Computed values

B3 aluminum arsenide by G0W0 with the Wannier-Mott model (from r2SCAN) (remark: estimated for the indirect exciton, with the direct one at 3.23 eV, and with the binding by the Wannier-Mott model) => calculated Eg^opt (G0W0+BSE) 2.42 eV; vs observed: band gap = 2.1 eV (zinc blende, photoresponse of surface barrier contact)
ordered K0.5Na0.5BiTi2O6(001) surface (Amm2) by r²SCAN => γ_surf 0.7 J m-2
AcAlO3 (Pm-3m), face: (2 1 1), atoms: as cut by a search for surface states (r2SCAN) => calculated energy range of the band gap covered by surface states 2.88 eV, calculated energy by which filled surface states extend into the bandgap 1.11 eV, calculated intrusion of empty surface bands into the bulk gap 1.77 eV
CuSiAsTe (R3m), NM calculation by HSE06+D3 => formation energy 0.0 eV/atom
Zr3ZnS (Cmcm) by r²SCAN => mass per unit volume 6.25 g/cm³, energy above the convex hull of competing phases 7 meV atom⁻¹, crystal binding energy relative to isolated atoms 5.17 eV/atom, total density of states (TDOS) at EF 0.85 per eV per atom
Sc2In (P63/mmc) by r²SCAN => bulk modulus K 71 GPa
Cs2Sr3Cl8 (C2/m), interstitial H by r2SCAN+rVV10 => binding energy of an extra hydrogen atom to the host lattice -2.17 eV, ΔV on adding one H atom -0.1 Å^3, ΔM_tot of the cell on adding one H atom 1 μ_B
HgCd4Te5 (R3m), interstitial B by r2SCAN+rVV10 => ΔV on adding one B atom -0.5 Å^3, ΔM_tot of the cell on adding one B atom 0.00 μ_B
ZrAu4(100) surface (Pnma) by r²SCAN => γ_surf 1.3 J m-2
wolframite indium tantalate (P2/c) by r²SCAN => electron polaron level depth (E_CBM − ε_pol) 0.67 eV, EST (electron) 0.04 eV, Ta-centered electron polaron level depth 0.00 eV
CaMnZr2O6 (R3) by r2SCAN+U => volume 13 Å3/atom
La2BiTe(001) surface (I4_1/amd) by r2SCAN+rVV10 => γ_surf 0.6 J m-2
Ba2Ti3Nb4O18 (P21/c) by r2SCAN+U => bulk modulus K 108 GPa
double perovskite barium manganese tungstate(111) surface by the study of adsorption in HSE06+D4 (starting from r2SCAN's structures) => E_ads(H) from HSE06+D4 0.49 eV
LiSi2N3 (Cmc21) by r2SCAN+rVV10 => G 132 GPa, tensile modulus 314 GPa
cesium fluorosilicate (Fm-3m) by r2SCAN+rVV10 (remark: or more) => density of states effective mass of holes mdh 50.00 m0, minimum eigenvalue of the hole effective-mass tensor 50.00 m0, effective hole mass mh* along the direction of largest mass 50 m0
Ga2Si2O7 (C2/c) by r²SCAN => mass per unit volume 4.20 g/cm³, energy above the convex hull of competing phases 27 meV atom⁻¹, crystal binding energy relative to isolated atoms 5.71 eV/atom
Nd4MgIr (F-43m), (111) surface by r²SCAN => γ_surf 0.9 J m-2
β-gallium(III) oxide, neutral Ga vacancy by r²SCAN => ΔM_tot per vacancy 1 μ_B
Cs2PbO2 (P-1), N at the O position by the study of a defect (r2SCAN+rVV10, against HSE06's band edges) => defect formation enthalpy at mid-gap EF under the growth conditions most favourable to the defect 2.66 eV
pyrochlore scandium disilicate (Fd-3m), interstitial Fe by the study of a defect (r2SCAN, against HSE06's band edges) => defect formation enthalpy at mid-gap EF under the growth conditions most favourable to the defect 4.57 eV, interstitial E_f at EF = Eg/2 (elemental chemical potential) 4.57 eV
Ti6CN2(110) surface (P4_2/mnm) by BEEF-vdW, on RPBE's structures => BEEF-vdW oxygen adsorption energy E_ads -3.28 eV
ZrCuGe2(102) surface (P4/nmm) by r²SCAN => workfunction 4.4 eV
BiRuO5 (P1) by r²SCAN => largest atom-resolved magnetic moment 0.44 μ_B, volume magnetization μ0M 0.00 T, energy of the lowest non-ferromagnetic order relative to the ferromagnetic state -2 meV per magnetic atom
Hf15SnO32 (P1) by r²SCAN => Wulff shape flatness 1.12, surface area fraction of the dominant form on the equilibrium crystal shape 27 %, sphericity of the equilibrium crystal shape 0.875
Ca8Mg8SbO4(AsO4)7F8 (C2) by r2SCANh => magnetic moment 0.0 μB per atom
Li5Sn2Bi (P-3m1) by r2SCAN+rVV10 => volume 21 Å3/atom
MgGa2Te4 (I-4) by an optimally tuned hybrid (PBE-based) => optimally tuned short-range exact-exchange fraction 32.7 %, Wannier function spread (tuning orbital) 3.08 Å²
CeCo3Cu2(11-20) surface (P6/mmm) by RPBE => workfunction 3.8 eV
Sr2MgPt7P3 (I-4m2) by r²SCAN => mass per unit volume 12.11 g/cm³, energy above the convex hull of competing phases -42 meV atom⁻¹, crystal binding energy relative to isolated atoms 5.23 eV/atom, total density of states (TDOS) at EF 0.39 per eV per atom
antiperovskite Tm3InN(110) surface by r²SCAN => workfunction 2.9 eV
ScHfSi2 (Amm2) by r²SCAN => magnetic moment 0.0 μB per atom